crystal; space group; case; functional; remark; result; observed
Si4As2S11; Amm2; -; DFT (r2SCAN); -; "density 2.01 g/cm³; formation energy with respect to competing phases 34 meV atom⁻¹; E_coh per atom 3.90 eV/atom"; -
Th3MnSb4N2; P4mm; -; DFT (r2SCAN); -; theoretical VBM–CBM gap 0.00 eV; -
Cs3AcBr6; P2_1/c; -; DFT (PBE); -; total magnetic moment per atom 0.00 Bohr magnetons per atom; -
Lu4PtGa12; Im-3m; -; DFT (r2SCAN); -; volume per atom 17.8 Å3/atom; -
Cr2VMoO8; P1; -; r2SCAN+U; -; "largest local moment 2.33 μB; saturation magnetisation μ_0M_s 0.00 T; energy advantage of parallel spin alignment over the best alternative arrangement -20 meV per magnetic atom"; -
cubic Na3SbSe4; I-43m; -; hybrid DFT (HSE06); -; theoretical VBM–CBM gap 1.99 eV; -
PbPd3O6; Cmmm; -; DFT (r2SCAN); -; formation energy -0.68 eV/atom; -
Na2CaAl2Si2B12; I4/mmm; no spin; DFT (r2SCAN); -; formation energy -0.27 eV/atom; -
SrRhH7; R3m; -; DFT-LDA; -; theoretical VBM–CBM gap 3.07 eV; -
Ga4NbO8; C2/m; -; a test of r2SCAN's magnetic order (no splitting calculated); -; average altermagnetic splitting ⟨ΔE⟩ from HSE06 0.000 eV; -
germane; R3; -; r2SCAN+rVV10; -; theoretical minimum direct energy gap 1.91 eV; -
TiNiB; Pnma; -; DFT (r2SCAN); -; formation energy -0.67 eV/atom; -
LiMnPdGe; F-43m; -; DFT (r2SCAN); -; total magnetic moment per atom 1.04 Bohr magnetons per atom; -
cobalt metavanadate; C2/m; -; DFT (PBE); -; "density 3.56 g/cm³; formation energy with respect to competing phases 17 meV atom⁻¹; E_coh per atom 5.82 eV/atom"; -
ν-dysprosium borate; -; -; DFT (r2SCAN); 4f levels left out; theoretical minimum direct energy gap 6.17 eV; -
Ir2TiGa; I4/mmm; -; DFT (r2SCAN); -; volume per atom 14.4 Å3/atom; -
CdPtO3; P6_322; -; hybrid DFT (HSE06); -; formation energy -0.63 eV/atom; -
Lu2TaW2Si4; P21/c; -; DFT (PBE); -; formation energy -0.62 eV/atom; -
BaSn5; P6/mmm; -; DFT (r2SCAN); -; volume per atom 30.4 Å3/atom; -
RbLuO2; P63/mmc; -; DFT (PBE); -; "density 7.28 g/cm³; formation energy with respect to competing phases -64 meV atom⁻¹; E_coh per atom 5.45 eV/atom"; RbLuO2 (R-3m): density = 7.6 g/cm³
Li4Co3O2(PO4)2; C2; element: Li; r2SCAN+U; -; E_hull after complete Li extraction 151 meV atom⁻¹; -
Pt5C2O2Cl10; P-1; -; r2SCAN+D4; -; formation energy -0.63 eV/atom; -
Cu2(CO3)Br2; P2/c; -; a test of r2SCAN+rVV10's magnetic order (no splitting calculated); -; average altermagnetic splitting ⟨ΔE⟩ from HSE06 0.000 eV; -
(N2O)(Br2); P21; -; r2SCAN+rVV10; -; theoretical minimum direct energy gap 2.22 eV; -
GaCr3O6; R3; -; DFT (PBE); -; formation energy -1.91 eV/atom; -
PbZrF6; Cmme; -; r2SCAN+rVV10; -; theoretical minimum direct energy gap 5.67 eV; -
Na4NH2(NH2); Cm; -; hybrid DFT (HSE06); -; theoretical minimum direct energy gap 2.23 eV; -
platinum(II) iodide; R-3; -; r2SCAN+rVV10; -; volume per atom 37.1 Å3/atom; -
CuMnF6; I4/mmm; -; DFT (r2SCAN); -; volume per atom 13.6 Å3/atom; -
NaCaAsO4; Pnma; -; DFT (r2SCAN); -; "density 3.37 g/cm³; formation energy with respect to competing phases -46 meV atom⁻¹; E_coh per atom 4.79 eV/atom"; -
Co2IrPd2; Immm; double counting: fixed, kelvin: 600; PBEsol+DMFT at 600 K with a fixed double counting, paramagnetic; -; "DMFT gap in the paramagnetic phase 0.0 eV; mass renormalisation factor within DMFT 2.2; γ per formula unit (DMFT) 46.8 mJ/(mol K²); largest long-lived local moment along one axis in paramagnetic DMFT 1.0 μB; largest equal-time local moment along one axis in DMFT 1.74 μB"; -
Yb3S2F4; I4/mmm; -; DFT (PBE); -; volume per atom 15.9 Å3/atom; volume = 15.48 Å³/atom (diffraction)